Computed values

We ran HSE06 hybrid DFT on CsTa3O6(SeO3)2 (space group P-3m1) and found that its calculated direct gap Eg^dir is 4.21 eV.
We ran HSE06+D3 on chalcopyrite ZnSnP2 and found that its enthalpy of formation is -0.24 eV atom⁻¹. In the lab, it shows a formation enthalpy of -86.6 kJ/mol.
When Zr2SnC MAX phase (space group P63/mmc) is calculated with r²SCAN+rVV10, the cell parameter a is 3.365 Å and the c-axis length is 14.625 Å. Experimentally, it has a = 3.36, c = 14.6 Å.
When TlPbI3 (space group Cmcm) is calculated with r2SCAN meta-GGA, the volume is 42.3 Å3/atom. In the lab, it shows a volume of 40.81 Å³/atom (diffraction).
We ran LC-ωPBE on orthorhombic GdScO3 (at the r2SCAN geometry) and found that its calculated energy gap is 11.69 eV.
We ran optB88-vdW on h-HoMnO3 (remark: 4f levels left out) and found that its calculated direct gap Eg^dir is 0.62 eV. As measured, HoMnO3 (P63cm) has an optical gap of 1.35 eV (powder, absorption edge).
We ran r²SCANh on Bi7O5F11 (space group C2) and found that its volume is 14.8 Å3/atom. When it is measured, the volume is 14.85 Å³/atom (293 K, diffraction).
We ran r2SCAN meta-GGA on CsH2PO4 (space group P2_1/m) and found that its isotropic modulus of rigidity is 10.6 GPa, its Young's modulus (isotropic average) is 27.8 GPa, its isotropic Poisson ratio ν is 0.307, its c11 is 82.9 GPa, its c12 is 12.7 GPa and its c13 is 10.1 GPa.